Calculated properties

α-ZnP2 [P43212]; r2SCAN; volume 19.6 A^3/atom [expt.: volume 19.99 Å³/atom (diffraction)]
orthorhombic BiNaO3 [Pnma, no. 62]; r2SCAN; volume 12.9 A^3/atom [expt.: BiNaO3 (R-3): volume 14.31 Å³/atom (diffraction)]
tetragonal CuCaSF [P4/nmm, no. 129]; r2SCAN; volume 15.0 A^3/atom
hexagonal BeNaSb [P63/mmc, no. 194]; r2SCAN; volume 23.1 A^3/atom [expt.: volume 23.10 Å³/atom (diffraction)]